Calculated properties

1. NbPdS6Ta (Cm), atomically thin sheet, 1L: r2SCAN+rVV10 N(E) within ~0.2 eV of EF 0.130 states/eV per atom
2. MoO6TiZn (Cm), (010) slab, 7.3-Å-thick slab: DFT-PBE (remark: doubtful: it includes the strain energy of another functional's geometry) surface energy γ 0.43 J m⁻²
3. GePdPt3Si3 (Pm), As_Si (next to 1 Pd, 5 Pt and 2 Si), site fraction 1/12: SevenNet-0 (machine-learned potential) substitutional energy 0.47 eV
4. orthorhombic tungsten diphosphide, (010) slab, 22.3-Å-thick slab: DFT (r2SCAN) surface energy γ 1.54 J m⁻²
5. AlGa2Ta, slab cut parallel to the (100) plane, thickness t ≈ 8 Å: MS2 N(E) within ~0.2 eV of EF 0.484 states/eV per atom
6. wurtzite MgTe (P63mc), Al substituting for Mg, 1 in 18: hybrid DFT (HSE06) (remark: doubtful) total spin magnetic moment of the cell 1 μB
7. ordered In0.5Ga0.5S0.25Te0.75 (P3m1), Mg_In (next to 1 In and 3 S), Mg doping level: 12.5%: PBE0 (remark: doubtful) total spin magnetic moment of the cell 0.500 μB, largest local magnetic moment (spin contribution) 0.093 μB
8. Al2Mg (Fd-3m): DFT-PBE N(E) within ~0.4 eV of EF 0.403 states/eV per atom
9. scheelite-type rubidium pertechnetate (I41/a), (001) slab, 9.8-Å-thick slab: DFT-PBEsol valence band maximum below the vacuum level 7.53 eV
10. LiGeTaO5 (C2/c): DFT-PBEsol average distance between Li and its 7 nearest neighbours 2.366 Å
11. ordered Hf0.5Zr0.5O2 (P-421m): HSE06@PBE calculated bandgap energy 5.70 eV
12. Al2N3Y (Cmc21), (110) slab, 15.0-Å-thick slab: rev-vdW-DF2 valence band maximum below the vacuum level 4.01 eV
13. AgAu (R-3m): EAM (force field) average volume per atom 16.8 A^3/atom
14. SnTe4W (P-6m2): rev-vdW-DF2 a-axis lattice constant 3.611 Å, cell parameter along the c axis 14.93 Å
15. CoMnP (Pnma): DFT (LDA) net spin moment 0.93 μB/atom [experiment: saturation moment per atom 1.01 μB (powder, magnetization)]
16. beta-TiCl3 (P63/mcm), neutral Cl interstitial, 24-atom cell: PBE+D3(BJ) largest local magnetic moment (spin contribution) 0.000 μB